Calculated properties

Measurements on PbSnO3 (Fd-3m) find a band gap of 2.8 eV (powder, UV-vis diffuse reflectance). With GW (G₀W₀@PBE), we obtain for cubic perovskite PbSnO3 (space group Pm-3m) a calculated smallest direct gap of 3.854 eV.
Calculations on Y3Sc2GaN6 (space group P2/m) with r2SCAN yield a calculated smallest direct gap of 0.807 eV.